Simulation summary

orthorhombic NpHfSe4 (#74) / r2SCAN+rVV10 / hole mass (along b) 1.5 m_e / hole mass (along c) 2.2 m_e / hole mass (along a) 3.2 m_e
monoclinic K2UTiN4 (#10) / r²SCAN / hole mass (at 3° from a) 0.75 m_e / hole mass (along b) 0.86 m_e / hole mass (at 3° from the normal to the ab plane) 3.4 m_e
Ac4TiO4Se4 (C2/m) / r²SCAN / hole mass (at 6° from the normal to the bc plane) 0.70 m_e / hole mass (along b) 6.1 m_e / hole mass (at 6° from c) 6.3 m_e
monoclinic Ba6P2N (#14) / r2SCAN+rVV10 / hole mass (along b) 1.0 m_e / hole mass (at 2° from a) 2.3 m_e / hole mass (at 2° from the normal to the ab plane) 8.3 m_e
orthorhombic PbCuAsS3 (#31) / r²SCAN / hole mass (along a) 0.43 m_e / hole mass (along c) 1.9 m_e / hole mass (along b) 2.9 m_e
monoclinic sodium iron double tungstate (NaFeW2O8) (#13) / r2SCAN+U / hole mass (along c) 2.2 m_e / hole mass (along b) 11 m_e
54R-ZnS (R3m) / r²SCAN / hole mass (in the ab plane) 1.1 m_e / hole mass (along c) 2.5 m_e; vs observed: ZnS (P63mc): hole mass 0.49 m_e (in the basal plane, top); ZnS (phase not stated): hole mass 1.4 m_e (along c)
K2PS5 (P-1) / r2SCAN+rVV10 / hole mass (at 11° from [1−1−1]) 1.5 m_e / hole mass (at 24° from the normal to the ac plane) 1.6 m_e / hole mass (at 21° from a) 3.8 m_e
triclinic C14H15ClN2O2S (#2) / r2SCAN+rVV10 / hole mass (at 9° from a) 7.7 m_e / hole mass (at 16° from the normal to the ac plane) 15 m_e / hole mass (at 19° from c) 33 m_e
monoclinic RbLiSnCl4 (#11) / r2SCAN+rVV10 / hole mass (at 6° from [101]) 1.6 m_e / hole mass (along b) 3.8 m_e / hole mass (at 13° from [10−1]) 7.6 m_e
rhombohedral TlCd2PaO6 (#146) / r²SCAN / hole mass (in the ab plane) 1.5 m_e / hole mass (along c) 1.2 m_e
monoclinic Dy4N2Te3 (#14) / r2SCAN+rVV10 / hole mass (along b) 0.19 m_e / hole mass (at 13° from the normal to the ab plane) 1.4 m_e / hole mass (at 13° from a) 3.1 m_e